DFT results

compound; symmetry; system; method; remark; result; measured
Pu2Ni2Sn; P4/mbm; (100) surface, 10.6 Å film; HSE06 hybrid DFT; not the ground state; vacuum work function 2.88 eV; -
Ca2BiI; R-3m; S substituting for I, 1 in 7; TASK; -; "calculated maximum gap around the Fermi energy 1.768 eV; calculated energy gap between occupied and unoccupied states 0.000 eV"; -
Hf4Co7Ge6; Im-3m, #229; La(Hf), 1 in 8; r2SCAN meta-GGA; -; mean density of states in a window of roughly ±0.4 eV centred on EF 0.458 states/eV per atom; -
SiGeS4; P21, #4; -; r²SCAN+D3(BJ); -; B0 18 GPa; -
Co2Ni3Si10; Immm, #71; -; r2SCAN meta-GGA; -; E_form -0.42 eV/atom; -
Mg4GaSn3; P4/mmm, #123; Sn(i)⁰, 32-atom cell, from the pure elements; HSE06 hybrid DFT; doubtful: it includes the strain energy of another functional's geometry; ΔEf 0.93 eV; -
Ta2Mo5; R-3m; (10-11) surface, 7.6 Å film; r2SCAN meta-GGA; -; "avg. NN distance rNN 2.623 Å; distance between the top and bottom atomic planes of the slab 6.583 Å; minimum distance between any two atoms 2.530 Å"; -
HfV2Ga4; I4/mmm; (101) surface, 12.0 Å film; DFT (PBEsol); -; calculated E_gap 0.00 eV; bulk HfV2Ga4 (I4/mmm): band gap 0 eV (a metal, no gap)
Ga5Al2As7; Imm2, #44; -; r2SCAN meta-GGA; -; "a-axis lattice constant 4.013 Å; length of lattice vector b 28.07 Å; cell length c 5.665 Å"; -
HfZrCS; R3m; (11-20) surface, 8.4 Å film; MACE-MPA-0 (machine-learned potential); -; surface energy σ 1.97 J m-2; -
PdFeOTe (101); P4/nmm, #129; 3.5 Å film; DFT (PBEsol); doubtful: the cells may differ in a second way, such as a distortion that only some of them made, so their differences needn't come from the stated change; surface energy σ 0.61 J m-2; -
MoRh3Zn2 (110); P4/mmm, #123; 6.0 Å film; r2SCAN meta-GGA; -; surface energy σ 2.26 J m-2; -
CoB (110); I41/amd, #141; 6.2 Å film; DFT-LDA; -; mean density of states in a window of roughly ±0.2 eV centred on EF 0.681 states/eV per atom; -
Zr3FeCu (100); C2/m, #12; 15.7 Å film; HSE06 hybrid DFT; doubtful: it includes the strain energy of another functional's geometry; surface energy σ 1.77 J m-2; -
ZrMoS4; P-3m1, #164; -; GFN1-xTB (tight binding); doubtful: it relaxed to a cell whose proportions differ from the given one's by over 8%; mean density of states in a window of roughly ±0.4 eV centred on EF 0.233 states/eV per atom; -
Cs5CuSb2 (10-10); R-3m, #166; 9.2 Å film; HSEsol; doubtful: the gap is so narrow that the bands may be crossed or inverted; calculated E_gap 0.07 eV; -
Zr2SeS; Pc; -; optB88-vdW; doubtful; "refractive index at a wavelength of 193 nm 2.331; optical extinction coefficient at a wavelength of 193 nm 2.404"; -
Ca6Pt5Au; Immm, #71; -; DFT (PBEsol); without LO-TO splitting; highest optical phonon frequency at Γ 238 1/cm; -
V3W; Fm-3m, #225; Va(W)⁰, 32-atom cell; r2SCAN meta-GGA; -; mean density of states in a window of roughly ±0.4 eV centred on EF 1.302 states/eV per atom; -
TlSe-type InGaTe2; I4/mcm, #140; Y(In), 1 in 8; r2SCAN meta-GGA; -; "a-axis lattice constant 8.379 Å; cell length c 6.829 Å; mean distance between the dopant and its 10 nearest neighbours 3.448 Å; relative change in volume per atom -3.210 %"; -
Ba4SbTe2Cl (100); I4/mmm, #139; 6.9 Å film; r²SCAN+D3(BJ)-ATM; -; electron affinity 2.18 eV; -
Al3PAs2 (010); Imm2, #44; 17.9 Å film; r2SCAN meta-GGA; -; electron affinity 4.37 eV; -
CuAsO4; C2/c, #15; -; LC-ωPBE; -; "calculated energy gap between occupied and unoccupied states 8.269 eV; VRH shear modulus G 25.36 GPa; VRH Young's modulus 61.60 GPa; Poisson's ratio from the Hill-averaged bulk and shear moduli 0.214"; -
MgTi5N6 (010); C2/m, #12; 4.5 Å film; HSE12s; -; calculated E_gap 0.00 eV; -
Hf3NbAl2; P-3m1, #164; -; vdW-DF-cx; -; calculated E_gap 0.00 eV; -
LaPdIn4; P21/m, #11; -; r2SCAN meta-GGA; -; "a-axis lattice constant 4.594 Å; length of lattice vector b 7.378 Å; cell length c 8.838 Å"; -
FePtPdCu; I-4m2, #119; -; PBEsol+DMFT; -; "max. long-lived d moment (PM state) 2.881 μ_B; largest instantaneous d-shell magnetic moment 3.011 μ_B"; -
Heusler TiCo2Al; -; -; OFR2; -; magnetization M 0.25 μB/atom; saturation moment per atom 0.177 μB (at 4.2 or 5 K)
InSnO2; C2/m, #12; -; DFT (PBEsol); -; Debye characteristic temperature from elastic data 333.9 K; -
Sc3ZrPd12; P4/mmm, #123; -; BEEF-vdW; -; mean density of states in a window of roughly ±0.4 eV centred on EF 0.543 states/eV per atom; -
Pb5SnTe6; P2/m, #10; Sb(Te) (site 2 of 4), 1 in 12; r²SCAN+rVV10; doubtful: it includes the strain energy of another functional's geometry; substitutional energy 1.21 eV; -
Rb2PdP2; Cmcm; -; DFT (PBEsol); -; "calculated maximum gap around the Fermi energy 0.960 eV; calculated energy gap between occupied and unoccupied states 0.960 eV"; -